Simulation summary

LDA (VWN) predicts that Cu2 Ir1 Mo4 Rh1 [P4/mmm] has a theoretical E_gap of 0.00 eV.
DFT (r2SCAN) predicts that Cl1 K2 N2 [C2/m] (+2.25% uniaxial strain parallel to [100]) has a theoretical E_gap of 0.00 eV.
As measured, I (Cmce) at ambient pressure has a band gap of 1.3 eV. GW (G0W0 from PBEsol) gives I [I4/mmm] (P = 6 GPa) a theoretical E_gap of 0.00 eV.
DD-PBE0 gives C22H32Se4 [P-1] (with the lattice vectors of C22H32S4) a theoretical E_gap of 3.31 eV.
optB88-vdW gives Nb1 W1 Zr10 [P-1] a theoretical E_gap of 0.00 eV.
DFT (PBEsol) predicts that As2 Cd1 Pb1 [Ama2] (with the lattice vectors of CdSnAs2) has a theoretical E_gap of 0.00 eV.
DFT (PBEsol) gives As3 Cu1 Ge2 [Cc] (P = 1 GPa) a theoretical E_gap of 0.00 eV.
HSEsol gives B1 Pt4 U1 [P6/mmm] a theoretical E_gap of 0.00 eV.
sX-LDA gives Sr2ZnO3 [P-3m1] (on the lattice of Ca2ZnO3) a theoretical E_gap of 4.48 eV.
hybrid DFT (HSE06) gives F1 Po1 Rb3 [Pm-3m] a theoretical E_gap of 2.37 eV.
hybrid DFT (HSE06) predicts that C1 Ga1 Mo1 Re1 [P-3m1] has a theoretical E_gap of 0.00 eV.
rev-vdW-DF2 gives Mo1 Se3 Te1 Zr1 [Pm] a theoretical E_gap of 0.00 eV.
vdW-DF3-opt2 gives In1 Sc1 Y1 Zn1 [F-43m] a theoretical E_gap of 0.00 eV.
DFT-LDA predicts that Sc4In2GaN7 [I4mm] (+2.4% uniaxial strain along [001]) (remark: doubtful: the gap is so narrow that the bands may be crossed or inverted) has a theoretical E_gap of 0.09 eV.
DFT-LDA gives Mn1 Se5 Ta1 [P2_1/m] (remark: not the ground state) a theoretical E_gap of 0.00 eV.
DFT (PBEsol) predicts that Al2 Co2 Cu3 Nb1 [P3m1] has a theoretical E_gap of 0.00 eV.
DFT (PBEsol) gives Al1 In1 Te2 [Cm] (+3% uniaxial strain parallel to [100]) a theoretical E_gap of 0.00 eV.
DFT (r2SCAN) predicts that Mg3 Mo1 N4 [Pmn2_1] (ε_biax = +1.5% in the (010) plane) has a theoretical E_gap of 3.38 eV.
vdW-DF2 predicts that Ge1 Mg2 Pb3 S8 Sn2 [C2/m] (with the lattice vectors of Mg2Pb3GeSn2Se8) has a theoretical E_gap of 0.54 eV.
HSEsol gives Ga1 In4 P4 Sb1 [Imm2] a theoretical E_gap of 0.67 eV.
As measured, unstrained AlPO4 (phase not stated) has an optical gap of 8.1 eV. DFT (r2SCAN) gives AlPO4 [P6422] (-1% biaxial strain in the (0001) plane) a theoretical E_gap of 6.25 eV.
HSE06+D3(BJ) predicts that O2 W1 [Fm-3m] has a theoretical E_gap of 0.00 eV.
r2SCANh predicts that In2 N4 Sc1 Y1 [I-4m2] has a theoretical E_gap of 2.23 eV.
DFT-LDA predicts that InB2As3 [P63/m] has a theoretical E_gap of 0.00 eV.
r2SCAN-L predicts that Al5 As1 In2 Sb6 [R3m] (ε_biax = -1.5% in the (0001) plane) has a theoretical E_gap of 0.18 eV.
hybrid DFT (HSE06) gives Al1 Ca1 Ga1 Pt2 [P4/nmm] a theoretical E_gap of 0.00 eV.
hybrid DFT (HSE06) gives Ge3 Mg2 O6 Zn1 [Pm] (with the lattice vectors of Mg2Sn3ZnO6) a theoretical E_gap of 2.17 eV.
DFT (PBEsol) predicts that I1 Pd1 Sr2 [P2_1/m] has a theoretical E_gap of 0.00 eV.
evGW0@r2SCAN predicts that Ba1 La1 O6 Sr1 Ta1 [Cm] has a theoretical E_gap of 5.56 eV.
optB88-vdW predicts that Ag1 Al2 Cu3 Ir2 [R3m] (+2% biaxial strain in (0001), no Poisson relaxation) has a theoretical E_gap of 0.00 eV.
GW (G0W0 from r2SCAN) predicts that Cd5OTe4 [I-4m2] (-3.6% uniaxial strain along [001], other dimensions held) has a theoretical E_gap of 1.48 eV.
Experiment gives InSe (P63/mmc) a band gap of 1.34 eV (12 K, photoluminescence). DFT-LDA predicts that beta-InSe [P6_3/mmc] has a theoretical E_gap of 0.30 eV.